Computed values

## lanthanum cobalt germanide (LaCoGe) in P4/nmm
DFT-r2SCAN results
maximum local moment m_max: 1.47 μ_B
volume magnetization μ0M: 0.00 T
magnitude of the spin polarization at the Fermi level: 0.00 %
min(E_non-FM) − EFM: -40 meV per magnetic atom

## Ba8Cr7SbF40 in P1
r2SCAN+U results
remark: the magnetic order is undecided
maximum local moment m_max: 2.38 μ_B
volume magnetization μ0M: 0.04 T
min(E_non-FM) − EFM: -1 meV per magnetic atom

## calcium manganese fluoride (CaMnF5) in C2/c
r2SCAN+U results
maximum local moment m_max: 3.25 μ_B
volume magnetization μ0M: 0.00 T
min(E_non-FM) − EFM: -20 meV per magnetic atom

## titanium vanadium nitride (TiV2N) in P4/nmm
DFT-r2SCAN results
maximum local moment m_max: 0.92 μ_B
volume magnetization μ0M: 0.00 T
magnitude of the spin polarization at the Fermi level: 0.00 %
min(E_non-FM) − EFM: -34 meV per magnetic atom

## FeCo6Ge3 in P21/m
DFT-r2SCAN results
maximum local moment m_max: 3.14 μ_B
volume magnetization μ0M: 1.16 T
magnitude of the spin polarization at the Fermi level: 12 %
min(E_non-FM) − EFM: 41 meV per magnetic atom

## manganese platinum germanide (MnPt7Ge2) in I4/mmm
DFT-r2SCAN results
maximum local moment m_max: 4.18 μ_B
volume magnetization μ0M: 0.00 T
magnitude of the spin polarization at the Fermi level: 0.00 %
min(E_non-FM) − EFM: -10 meV per magnetic atom

## tin vanadium oxide (SnV3O9) in Cc
r2SCAN+U results
remark: the magnetic order is undecided
maximum local moment m_max: 0.56 μ_B
volume magnetization μ0M: 0.06 T
min(E_non-FM) − EFM: 1 meV per magnetic atom

## Sr24Hf5WO36 in P-3
r2SCAN0 results
remark: the magnetic order is undecided
maximum local moment m_max: 0.87 μ_B
volume magnetization μ0M: 0.02 T

## Sr-Co-Ga compound SrCo2Ga3 in Cmcm
DFT-r2SCAN results
maximum local moment m_max: 1.51 μ_B
volume magnetization μ0M: 0.00 T
magnitude of the spin polarization at the Fermi level: 0.00 %
min(E_non-FM) − EFM: -19 meV per magnetic atom

## FeLiGe2O6 in C2/c
r2SCAN+U results
maximum local moment m_max: 3.98 μ_B
volume magnetization μ0M: 0.00 T
min(E_non-FM) − EFM: -10 meV per magnetic atom
experiment: FeLiGe2O6 (P21/c): ordered moment = 4.48 μB (for Fe, at 1.5 K, by neutron diffraction)

## Mn31InN32 in I4/mmm
DFT-r2SCAN results
maximum local moment m_max: 3.40 μ_B
volume magnetization μ0M: 0.09 T
magnitude of the spin polarization at the Fermi level: 4 %
min(E_non-FM) − EFM: -117 meV per magnetic atom

## Ca-La-Ni compound CaLa12Ni6 in Im-3
r2SCAN+rVV10 results
maximum local moment m_max: 0.20 μ_B
volume magnetization μ0M: 0.04 T
magnitude of the spin polarization at the Fermi level: 4 %

## Ce2PbC2 in C2/c
DFT-r2SCAN results
maximum local moment m_max: 0.63 μ_B
volume magnetization μ0M: 0.00 T
magnitude of the spin polarization at the Fermi level: 0.00 %
min(E_non-FM) − EFM: -18 meV per magnetic atom

## Tc-Fe compound Tc3Fe13 in Amm2
DFT-r2SCAN results
maximum local moment m_max: 2.76 μ_B
volume magnetization μ0M: 1.96 T
magnitude of the spin polarization at the Fermi level: 20 %
min(E_non-FM) − EFM: 62 meV per magnetic atom

## Lu-Sc-Ni compound Lu2ScNi9 in R3m
DFT-r2SCAN results
maximum local moment m_max: 0.36 μ_B
volume magnetization μ0M: 0.15 T
magnitude of the spin polarization at the Fermi level: 48 %
min(E_non-FM) − EFM: 6 meV per magnetic atom

## Ca7Ni12MnO32 in Cm
r2SCAN+U results
remark: the magnetic order is undecided
maximum local moment m_max: 4.01 μ_B
volume magnetization μ0M: 0.10 T
min(E_non-FM) − EFM: 0.0 meV per magnetic atom